HSE06 run on HfMoN (P4/nmm) finished: volume per atom = 13.0 Å³/atom
PBEsol run on monoclinic silver nickelate (C2/c, No. 15) finished: volume per atom = 11.2 Å³/atom [observed: AgNiO2 (R-3m): volume 11.45 Å³/atom (diffraction)]
PBEsol run on tetragonal intermetallic Ba4CaZn (P4/mmm, No. 123) finished: volume per atom = 46.1 Å³/atom
PBEsol run on hexagonal scandium gallium oxide (ScGaO3) (P6_3cm, No. 185) finished: volume per atom = 10.9 Å³/atom
SevenNet-0 (machine-learned potential) run on HfTi3Mn3Ir (Pmmm) finished: volume per atom = 14.3 Å³/atom
r2SCAN run on hexagonal hafnium zirconium gallium antimonide (Hf3Zr3GaSb2) (P-62m, No. 189) finished: volume per atom = 21.5 Å³/atom
r2SCAN run on TiNb2V (F-43m) (remark: doubtful: a missing or small moment may come from starting with too little spin, or none) finished: volume per atom = 16.6 Å³/atom
PBEsol run on tetragonal lanthanum iridium rhodium arsenide (LaIrRhAs2) (P4/nmm, No. 129) finished: volume per atom = 18.3 Å³/atom
PET-OMAD-S (machine-learned potential) run on orthorhombic gallium aluminum nitride (Ga4Al3N7) (Imm2, No. 44) finished: volume per atom = 11.0 Å³/atom
SevenNet-l3i5 (machine-learned potential) run on trigonal ordered Mg0.5Cd1.5Cu3Ga (P3m1, No. 156) finished: volume per atom = 15.2 Å³/atom
PET-OMat-S (machine-learned potential) run on Hf5NbFe4 (P4/mmm) finished: volume per atom = 16.4 Å³/atom
r2SCAN+D3(BJ) run on tetragonal niobium selenide (Nb5Se2) (I4/mmm, No. 139) finished: volume per atom = 18.6 Å³/atom